Computed values

PdPt3Ge2Si2 (Pm)
functional: vdW-DF-cx
remark: doubtful: it includes the strain energy of another functional's geometry
excess enthalpy over a mechanical mixture of Pmn21 Pt2GeSi and Pmn21 Pd2GeSi: -11.77 meV per atom

ZrSnSe4 (C2/m, #12), nanosheet, 2L
functional: PBE+D3(BJ)
mean nearest-neighbor separation: 2.696 angstrom
z_max − z_min of the atomic positions: 9.355 angstrom
mean interlayer spacing ⟨d⟩: 6.134 angstrom

CdCl2 (cadmium(II) chloride), nanosheet
functional: PBEsol
E_vac − E_VBM: 7.92 eV

FeB-type titanium monosilicide(001), slab thickness = 5.0 Å
functional: PBEsol
D(E) averaged from about 0.2 eV below to about 0.2 eV above E_F: 1.270 states/eV per atom

PtPdSi2 (P4mm, #99), Ge dopant on a Si site (Ge_Si) (next to 4 Pd and 2 Pt), substitution level 1/16
functional: r2SCAN
D(E) averaged from about 0.4 eV below to about 0.4 eV above E_F: 0.210 states/eV per atom

HfWO4 (P-1, #2), Nb dopant on a W site (Nb_W), dopant: Nb, 25%
functional: r2SCAN
D(E) averaged from about 0.4 eV below to about 0.4 eV above E_F: 0.441 states/eV per atom

RuIrPtNiAl4 (Pmmm, #47), Ag dopant on a Pt site (Ag_Pt), substitution level 1/4
functional: PBEsol
cell length a: 2.992 angstrom
cell parameter along the b axis: 5.865 angstrom
c: 6.002 angstrom
avg. dopant–NN distance (14 neighbors): 2.809 angstrom
per-atom volume change ΔV/V_0: 0.695 %

OsS2 (osmium(IV) sulfide) (Pnnm, #58), (100) facet, slab thickness = 4.5 Å
functional: PET-MAD-S 1.6 (machine-learned potential)
surface energy: 2.16 J/m2

VPtNi (Imm2)
functional: PET-OMat-S (machine-learned potential)
frequency of the lowest Γ-point optical mode (negative values denote imaginary frequencies): 140.2 cm⁻¹

8H-carborundum, B dopant on a C site (B_C) (site 1 of 4), dopant: B, 12.5%
functional: PBE+D4
calculated E_gap (HOMO-LUMO): 0.000 eV

beta-cobalt metal
functional: LDA
magnetization M: 1.54 Bohr magnetons per atom
experiment: saturation moment per atom 1.7 μB (close-packed cubic)

ordered Hf0.4Zr0.6S2 (C2/m, #12), nanosheet, 1-layer slab
functional: r2SCAN+D3(BJ)
calculated E_g^dir: 1.560 eV

PdNiSi2 (P21/m), (001) surface, 5.8 Å film
functional: PBE
E_vac − E_F: 4.56 eV

CuPt-ordered In0.5Ga0.5P, (0001) biaxial strain ε = +1.5% (a {111} plane of the underlying cubic structure)
functional: LDA
calculated widest band gap in the vicinity of the Fermi level: 0.319 eV
calculated E_gap (HOMO-LUMO): 0.319 eV
experiment: unstrained In0.5Ga0.5P (CuPt-ordered, R3m): band gap 1.85 eV (298 K, ordered alloy, smallest gap observed)

2H-molybdenum(IV) telluride, nanosheet, 1-layer slab
functional: rev-vdW-DF2
calculated bandgap energy: 1.04 eV
experiment: MoTe2 (P63/mmc): optical gap 1.1 eV (nanostructure, 1 layer, absorption spectrum)

Nb2CN (P3m1, #156)
functional: PBEsol
D(E) averaged from about 0.4 eV below to about 0.4 eV above E_F: 0.618 states/eV per atom

ordered Mg0.5Cd0.5 (Amm2, #38)
functional: PBEsol
remark: doubtful: the cell and its end members may not have kept one structure
ΔH_mix from the P63/mmc end members Cd and Mg: -99.75 meV per atom

LaScTa2O8 (C2, #5)
functional: LDA
electron effective mass m*: 1.41 m0

Sb2Te3 (antimony tritelluride) (R-3m, #166), nanosheet, 1-layer slab
functional: PBE+D3(BJ)
E_f: -0.04 eV/atom

KYS2 (R-3m), (11-20) surface, 4.1 Å film
functional: r2SCAN
calculated E_g^dir: 3.556 eV

bcc elemental antimony
functional: revPBE
remark: doubtful
D(E) averaged from about 0.4 eV below to about 0.4 eV above E_F: 0.625 states/eV per atom

Si2Ge5C (P-42m)
functional: r2SCAN
atomic volume: 19.2 Å³ per atom

B-niobia, Cl dopant on an O site (Cl_O) (next to 3 Nb), substitution level 1/20
functional: WC
calculated widest band gap in the vicinity of the Fermi level: 2.281 eV
calculated E_gap (HOMO-LUMO): 0.000 eV
experiment: undoped Nb2O5 (amorphous): band gap 3.4 eV

alpha-zirconium(0001), slab thickness = 12.8 Å
functional: RPBE
E_vac − E_F: 4.09 eV
experiment: Zr (P63/mmc): work function 4.12 eV (thermionic emission)

Cu2NI (C2)
functional: PET-OMAD-S (machine-learned potential)
E_f: 0.30 eV/atom

Co2NiPt2CuAl6 (Pmm2, #25)
functional: PBE
remark: doubtful: it includes the strain energy of another functional's geometry
excess enthalpy over a mechanical mixture of Pmm2 Co2Ni3CuAl6 and Pmm2 Co2Pt3CuAl6: 2.940 meV per atom

BaCu2As2(101) (I4/mmm, #139), slab thickness = 7.9 Å
functional: optB88-vdW
E_vac − E_F: 4.44 eV

alpha-NaFeO2-type sodium indate (R-3m, #166), neutral O self-interstitial (O_i), (0001) biaxial strain ε = +2.4% (indexed on the ordered crystal's axes), 28 atoms per cell
functional: PBE
largest atomic shift in the host crystal: 0.577 angstrom

LiGaCl4 (C2/m), sheet, 3 layers
functional: HSE06@PBE
electron affinity (EA): 4.17 eV

CoPdGeSi (P4mm), (110) surface, 4.6 Å film
functional: PBE
surface energy: 0.89 J/m2

Ni6GaSi (P4/mmm, #123), Pt dopant on a Ni site (Pt_Ni) (next to 8 Ni and 4 Si), dopant: Pt, 8.33%
functional: PBEsol
cell length a: 3.534 angstrom
c: 7.076 angstrom
avg. dopant–NN distance (12 neighbors): 2.514 angstrom
per-atom volume change ΔV/V_0: 3.538 %

Na2LiSn (P6_3/mmc, #194)
functional: LDA
elastic constant C33: 37.09 GPa
elastic constant C44: 10.10 GPa